First-principles data

r2SCAN meta-GGA run on NbMoBC (space group Cmcm) finished: V/N = 10.8 Å³/atom
r2SCAN meta-GGA run on ThHf5N6 (space group C2/m) finished: V/N = 12.5 Å³/atom
B3LYP run on Ca3NiZr4(AsO4)8 (space group Fmm2) finished: V/N = 12.4 Å³/atom
r2SCAN meta-GGA run on Hf4Os7Ge6 (space group Im-3m) finished: V/N = 15.8 Å³/atom
B3LYP run on Ca7CuZn24O32 (space group P1) finished: V/N = 13.3 Å³/atom
r2SCAN meta-GGA run on Ba2Cd(BO3)2 (space group C2/m) finished: V/N = 13.7 Å³/atom
r2SCAN meta-GGA run on Hf6C5Cl (space group C2/m) finished: V/N = 13.4 Å³/atom
r²SCAN+rVV10 run on NaIn2AsSe2 (space group I-4m2) finished: V/N = 29.6 Å³/atom
r²SCAN+U run on Magnéli phase V5O9 finished: V/N = 10.1 Å³/atom; vs experiment: volume 10.09 Å³/atom (diffraction)
HSE06 hybrid DFT run on La2NbO5 (space group C2/m) finished: V/N = 15.2 Å³/atom
r2SCAN meta-GGA run on Ca2AgSi2 (space group C2/m) finished: V/N = 22.1 Å³/atom
r²SCAN+rVV10 run on Th3AsSe2 (space group C2/c) finished: V/N = 26.3 Å³/atom
r2SCAN meta-GGA run on CaLaFeTiO6 (space group Pc) finished: V/N = 11.7 Å³/atom
r2SCAN meta-GGA run on ZrPdAl2 (space group Cmcm) finished: V/N = 17.0 Å³/atom
r²SCAN+U run on Mo13O33 (space group P1) finished: V/N = 13.4 Å³/atom
r2SCAN meta-GGA run on ErPd3Zn2 (space group P63/mmc) finished: V/N = 16.6 Å³/atom
r²SCAN+rVV10 run on BiAl(BO3)2 (space group R-3) finished: V/N = 10.1 Å³/atom
r2SCAN meta-GGA run on Ca5Pd6Ge6 (space group Im-3m) finished: V/N = 19.9 Å³/atom; vs experiment: volume 19.88 Å³/atom (293 K, diffraction)
r2SCAN meta-GGA run on Fe2Al3 (space group I4/mmm) finished: V/N = 12.4 Å³/atom
r²SCAN+rVV10 run on alpha-sodium tetrathioantimonate finished: V/N = 22.7 Å³/atom; vs experiment: volume 23.39 Å³/atom (diffraction)
r2SCAN meta-GGA run on Fe15GaGe4 (space group P4/mmm) finished: V/N = 12.2 Å³/atom
r2SCAN meta-GGA run on LiCa2Ge2 (space group C2/m) finished: V/N = 22.9 Å³/atom
r2SCAN meta-GGA run on Ca2PtRhO6 (space group C2/m) finished: V/N = 11.2 Å³/atom
r2SCAN meta-GGA run on ZnHfN2 (space group Pna21) finished: V/N = 13.4 Å³/atom
r²SCAN+rVV10 run on germanium(IV) selenide (GeSe2) (space group Fdd2) finished: V/N = 29.2 Å³/atom
r²SCAN+rVV10 run on Sc4GeSe3 (space group Pm-3m) finished: V/N = 20.2 Å³/atom
r2SCAN meta-GGA run on CeNi5B2 (space group Immm) finished: V/N = 11.2 Å³/atom
r2SCAN meta-GGA run on Lu3Si4 (space group Immm) finished: V/N = 18.9 Å³/atom
r²SCAN+rVV10 run on InSbTe3 (space group R3m) finished: V/N = 32.1 Å³/atom
r2SCAN meta-GGA run on Ba24MnMo7O48 (space group P1) finished: V/N = 16.1 Å³/atom
r2SCAN meta-GGA run on Pb4Ti3TeO13 (space group R3m) finished: V/N = 13.2 Å³/atom
r2SCAN meta-GGA run on Zr2Ti2Co2Al5 (space group P2/m) finished: V/N = 16.5 Å³/atom